Formula & Symmetry & Case & Method & Remark & Result & lab value \\
\hline
MgTe & P4/nmm & - & optB86b-vdW & - & volume per atom 30.8 A^3/atom & MgTe (P63mc): volume 33.00 Å³/atom (diffraction) \\
Co$_{2}$B & I4/mcm & (111) face & DFT-r2SCAN & - & vacuum work function 4.70 eV & - \\
Y$_{3}$MgAs$_{3}$Te & I$\bar{4}$3m & - & DFT-r2SCAN & - & bulk modulus B$_{0}$ 70 GPa & - \\
Ca$_{6}$SiBi$_{2}$ & P2$_{1}$/c & (10$\bar{1}$) face & DFT-r2SCAN & - & surface energy per unit area 0.54 J m⁻² & - \\
Na$_{2}$SrCu$_{3}$Sb$_{3}$ & P6$_{3}$/mcm & - & r²SCAN+rVV10 & - & density ρ 5.13 g/cm3; formation energy ΔE$_{cp}$ relative to the most competing phases 83 meV per atom; cohesive energy 3.17 eV/atom; D(E$_{F}$) 0.58 per eV per atom & - \\
CoSiSe & P2$_{1}$/c & - & r²SCAN+rVV10 & - & bulk modulus B$_{0}$ 139 GPa & - \\
In$_{4}$AsP$_{3}$ & P6$_{3}$mc & - & an optimally tuned hybrid with spin-orbit coupling & - & calculated VBM–CBM gap 1.16 eV & - \\
LiBa$_{4}$IrW$_{2}$O$_{12}$ & P4/mmm & - & r²SCAN+U & without LO-TO splitting & top zone-centre optical mode 807 cm^-1 & - \\